1. LuBiAl2O6 (Fm-3m): MACE-MPA-0 (machine-learned potential) cell volume per atom 10.5 Å^3/atom
2. SrLuCuS3 (Cmcm): r²SCAN cell volume per atom 21.1 Å^3/atom; vs measured: volume = 21.15 Å³/atom (298 K, diffraction)
3. Ta2O5 (Cmmm), +2.25% biaxial strain in the (001) plane: r²SCAN cell volume per atom 14.4 Å^3/atom; vs measured: unstrained Ta2O5 (Pmmm): volume = 12.73 Å³/atom (diffraction)
4. GaAlO3 (R3c): GGA-PBE cell volume per atom 9.4 Å^3/atom
5. Li2SrNb2O7 (I4/mmm): SevenNet-l3i5 (machine-learned potential) cell volume per atom 12.4 Å^3/atom; vs measured: volume = 11.76 Å³/atom (diffraction)
6. NbRhCoAg (Pmmm): r²SCAN cell volume per atom 14.4 Å^3/atom
7. HfSSe (P3m1), -1.2% biaxial strain in the (0001) plane: MACE-MPA-0+D3(BJ) (machine-learned potential) cell volume per atom 22.3 Å^3/atom
8. ZrTiNb4N6 (C2): GGA-PBEsol cell volume per atom 10.5 Å^3/atom
9. WNbS2Se2 (P3m1), +1.5% biaxial strain in the (0001) plane: GFN1-xTB (tight binding) cell volume per atom 18.0 Å^3/atom
10. L10 CoPt (P4/mmm): SevenNet-l3i5 (machine-learned potential) cell volume per atom 13.6 Å^3/atom; vs measured: volume = 13.34 Å³/atom (diffraction)
11. HfTi2V2N5 (R3m): SevenNet-l3i5 (machine-learned potential) cell volume per atom 9.7 Å^3/atom
12. B2 RuSi: LDA cell volume per atom 12.1 Å^3/atom
13. W3TeO12 (Pmm2): GGA-PBEsol cell volume per atom 13.7 Å^3/atom
14. ilmenite-type NaNbO3 (R-3), -2% uniaxial strain along [11-20]: PET-OMat-S (machine-learned potential) cell volume per atom 13.4 Å^3/atom; vs measured: unstrained NaNbO3 (R-3): volume = 12.83 Å³/atom (diffraction)
15. Ag2CuSn (P21/m), +2.4% biaxial strain in the (001) plane: GGA-PBE cell volume per atom 18.1 Å^3/atom
16. Ni2GeSi (Pmm2), +2% uniaxial strain along [100]: GGA-PBE cell volume per atom 12.6 Å^3/atom